| Formula | Space group | Method | Volume [Å3/atom] | measured |
|---|---|---|---|---|
| tetragonal Rb8Hg2In5VTe16 | P-42m, no. 111 | r2SCAN+rVV10 | 35.5 | - |
| rhombohedral MgPTe3 | R-3, no. 148 | r2SCAN+rVV10 | 30.0 | - |
| hexagonal Cs3Lu3HfO8 | P63/m, no. 176 | r2SCAN | 18.4 | - |
| NaLiSiB3 | R-3m | r2SCAN | 13.9 | - |
| Mn2GeO6 | Cmmm | r2SCAN | 9.2 | - |
| B1 PbTe | - | r2SCAN+rVV10 | 34.2 | volume = 33.90 Å³/atom (diffraction) |
| orthorhombic Ir2SnAs4Te | Pnnm, no. 58 | r2SCAN | 21.6 | - |
| monoclinic In2GeTe6 | C2/c, no. 15 | r2SCANh | 41.0 | - |